Calculated properties

Within r²SCAN, the hexagonal LiHg3(0001) surface (space group P6_3/mmc) (thickness t = 7.2 Å) (remark: doubtful) is found to have a density of states N(E) averaged over approximately E_F ± 0.2 eV of 0.472 states/eV per atom.
The (110) surface plane of stishovite (silica) (space group P4_2/mnm) (thickness t = 12.0 Å) was studied in HSE06@PBE, where its theoretical band gap E_g equals 5.9 eV. In experiments on bulk SiO2 (P42/mnm), the optical gap is 8.75 eV (single crystal, 290 K, optical absorption threshold).
the chalcopyrite Ga2PAs(110) surface (thickness t = 17.7 Å) was studied in PBEsol, where its CBM depth below vacuum equals 4.2 eV.
Within r²SCAN, the (110) surface of rock-salt SnSe (space group Fm-3m) (6.3 Å film) is found to have a work function of 4.1 eV. Experiment gives SnSe (Pnma) a work function of 3.9 eV.